Calculated properties

formula & symmetry & case & method & remark & result & experiment \\
\hline
AlSi2Se6 & #21 & - & MACE-MPA-0 (machine-learned potential) & doubtful: it relaxed to a cell whose proportions differ from the given one's by over 8% & minimum optical phonon frequency ω_min at the Γ point (imaginary modes negative) -37.94 cm⁻¹ & - \\
magnesium cadmium zinc oxide (MgCdZn2O4) & #6 & - & MACE-MPA-0 (machine-learned potential) & without LO-TO splitting & highest-frequency Γ mode without LO–TO splitting 538 cm⁻¹ & - \\
Na2LiSb3S6 & P2/m & - & PET-MAD-S 1.6 (machine-learned potential) & - & compression modulus 61 GPa & - \\
europium disilicide & #213 & - & HSE06 & - & magnetization M 2.33 μB/atom & - \\
GaIn3NAs3 & #25 & - & PBEsol & - & volume 23.1 A^3/atom & - \\
Hg6S5Se & P3m1 & - & PET-MAD-S 1.6 (machine-learned potential) & - & compression modulus 52 GPa & - \\
barium lanthanum scandium oxide (BaLaScO4) & #107 & - & PBE & - & harmonic mean of the directional hole effective masses 1.512 m0 & - \\
CaFCl & #194 & (11-20) plane strained biaxially by +2%, remaining dimensions unchanged & PBE & - & strain energy 4.474 meV atom⁻¹; mean in-plane normal stress in the tension-positive convention 1.807 GPa & - \\
t-zirconium oxide & - & - & r2SCAN & - & volume 11.3 A^3/atom & volume = 11.16 Å³/atom (diffraction) \\
Ga2In2SSe3 & #156 & - & PBE+D3(BJ) & - & harmonic mean of the directional hole effective masses 0.193 m0; Hill shear modulus 16.55 GPa; isotropic Young's modulus in the Voigt–Reuss–Hill (VRH) scheme 41.73 GPa; stiffness matrix element C11 77.62 GPa; stiffness matrix element C12 22.77 GPa & - \\
MoNbRe2 & C2/m & - & SevenNet-0 (machine-learned potential) & - & compression modulus 295 GPa & - \\
indium monotelluride & #160 & using the InSe cell parameters & PBE+D3 & without LO-TO splitting & highest-frequency Γ mode without LO–TO splitting 239 cm⁻¹ & - \\
Co2NCl & P-4m2 & - & PBEsol & - & stiffness matrix element C44 13.08 GPa; Voigt-Reuss-Hill Poisson ratio ν_VRH 0.390; longitudinal wave velocity of the polycrystalline aggregate 5.490 km/s; polycrystalline transverse sound velocity 2.333 km/s; Debye temperature from elastic constants 341.3 K & - \\
NbTaAsP & #44 & biaxial ε_∥ = +0.75%, (001) plane & PBE & - & volume 16.9 A^3/atom & - \\
CrFeHgZn & P4mm & - & SevenNet-0 (machine-learned potential) & not the ground state & enthalpy of formation 0.29 eV atom⁻¹ & - \\
AuSbP2O7 & #5 & - & MACE-MPA-0 (machine-learned potential) & - & enthalpy of formation -1.72 eV atom⁻¹ & - \\
rocksalt cesium chloride & - & - & PBEsol & - & volume 41.1 A^3/atom & volume = 43.24 Å³/atom (diffraction) \\
barium strontium titanium oxide (Ba2SrTi3O9) & #6 & - & r2SCAN & - & electron effective mass 0.74 m0 & - \\
tungsten telluride & - & 2D sheet & PBEsol & without LO-TO splitting & highest-frequency Γ mode without LO–TO splitting 247 cm⁻¹ & - \\
molybdenum vanadium nitride (MoVN2) & #123 & at 2.5 GPa & PBEsol & - & volume 9.2 A^3/atom & - \\
intermetallic PtZnSn2 & #164 & - & r2SCAN & - & calculated E_g 0.00 eV & - \\
Be4CdS3Se2 & #160 & - & PBEsol & - & harmonic mean of the directional hole effective masses 0.645 m0 & - \\
barium zirconium titanium oxide (Ba2ZrTiO6) & #25 & at 12 GPa & MACE-MPA-0 (machine-learned potential) & - & volume 13.4 A^3/atom & - \\
hafnium molybdenum nitride (HfMo2N3) & #194 & - & PBEsol & - & DOS near E_F (about ±0.4 eV) 0.331 states/eV per atom & - \\
RbKH4N2 & Pm & +1.5% uniaxial strain along [100], other dimensions held & PBEsol & doubtful & harmonic mean of the directional hole effective masses 1.502 m0 & - \\
Ga4PAs3 & Amm2 & +1.2% uniaxial strain along [100] & HSE06@PBE & - & calculated E_g 1.10 eV & Ga4PAs3 (alloy, F-43m): band gap = 1.72 eV (film, photoluminescence) \\
LiGa2 & Fm-3m & on the lattice of AuGa2 & PET-OMAD-S (machine-learned potential) & - & minimum optical phonon frequency ω_min at the Γ point (imaginary modes negative) 78.23 cm⁻¹ & - \\
Ta2O5 & Pmmn & - & PBE & - & maximum distance from O to its first-shell neighbors 2.223 angstrom & - \\
ordered Mo0.5W0.5Te2 & - & 2D sheet, +0.75% in-plane biaxial strain & PET-MAD-S 1.6 (machine-learned potential) & - & minimum optical phonon frequency ω_min at the Γ point (imaginary modes negative) 66.29 cm⁻¹ & - \\
zirconium aluminum carbide (Zr4Al3C6) & #194 & [11-20] axis strained by +2%, remaining dimensions unchanged & r2SCAN & - & DOS near E_F (about ±0.4 eV) 0.086 states/eV per atom; strain energy 6.419 meV atom⁻¹; uniaxial normal stress (compression negative) 8.297 GPa & - \\
intermetallic TiNi2AuZn2 & #99 & biaxial ε_∥ = -2.4%, (100) plane & optB86b-vdW & - & calculated E_g 0.00 eV & - \\
InAgPBr & #10 & at 3 GPa & PBEsol & - & DOS near E_F (about ±0.4 eV) 0.275 states/eV per atom & - \\